Simulation summary

* Be2Co4KAs2 (P4/mmm): r²SCAN bulk modulus B0 64 GPa
* Zr2Br3Cl (P21/m): r2SCAN+rVV10 D_calc 5.05 g/cc, energy relative to the most stable decomposition products 22 meV/atom, atomization energy per atom 4.58 eV atom⁻¹
* GaFe (P4/mmm): r²SCAN formation enthalpy -0.03 eV atom⁻¹
* Eu3BO6 (Cmc21): r²SCAN maximum magnetic moment on an individual atom 5.96 μB, μ_0M_s 1.62 T, FM stabilisation energy against the most favourable competing order 7 meV per magnetic atom
* monoclinic Cu2SiS3: HSEsol computed smallest valence-to-conduction band separation at the same k-point 2.57 eV, D_calc 4.04 g/cc, energy relative to the most stable decomposition products -38 meV/atom [experiment: band gap = 2.56 eV (powder), density = 3.63 g/cm³ (low-temperature)]
* corundum-type Tm2S3: GGA-PBE (remark: 4f moments left out) net spin moment 0.00 μ_B/atom
* AlLiSeBr2 (Cc): DD-RSH-CAM with spin-orbit coupling computed band gap 5.96 eV
* MnZnSe2 (R3m): r²SCAN net spin moment 0.00 μ_B/atom
* MnNiLa2O6 (P21/c): r2SCAN+U fit to orders, Monte Carlo TC (energy-mapping method) 273 K [experiment: Curie temperature = 288 K (roughly, by SQUID magnetometry, on a single crystal)]
* RbMnCl3 (P6322): r2SCAN+U average volume per atom 32.8 Å³/atom
* AlNiY (P-62m): r²SCAN bulk modulus B0 99 GPa
* tetragonal K2TeBr6: HSE computed band gap 2.71 eV [experiment: K2TeBr6 (P21/c): optical gap = 2.17 eV (optical)]
* Fe4BN5 (I-4): r²SCAN formation enthalpy -0.25 eV atom⁻¹
* ZnCuP2O7 (C2): r²SCAN average volume per atom 10.8 Å³/atom
* NiCoMg (Cmcm): r²SCAN maximum magnetic moment on an individual atom 1.84 μB, μ_0M_s 0.62 T, spin polarization ratio at the Fermi energy (absolute value) 45 %, FM stabilisation energy against the most favourable competing order 11 meV per magnetic atom
* CuAg2TlTe2 (C2/m): r2SCAN+rVV10 net spin moment 0.00 μ_B/atom
* MnCs3Br5 (I4/mcm): r2SCAN+rVV10 formation enthalpy -1.81 eV atom⁻¹
* Cr2VB2 (P42/mnm): r²SCAN formation enthalpy -0.50 eV atom⁻¹
* α-Ti3SiC2: r²SCAN net spin moment 0.00 μ_B/atom
* RbLiFeTe2 (I-4m2): r²SCAN formation enthalpy -0.81 eV atom⁻¹
* CuCa2O2Cl2 (I4/mmm): HSE computed smallest valence-to-conduction band separation at the same k-point 3.73 eV, D_calc 3.52 g/cc
* CaCoSi (P4/nmm): r²SCAN maximum magnetic moment on an individual atom 0.88 μB, μ_0M_s 0.00 T, spin polarization ratio at the Fermi energy (absolute value) 0.0 %, FM stabilisation energy against the most favourable competing order -24 meV per magnetic atom
* Ti3Rb4F13 (I-4): r2SCAN+U formation enthalpy -3.45 eV atom⁻¹
* AgNiTi4 (P4/mmm): r²SCAN formation enthalpy -0.16 eV atom⁻¹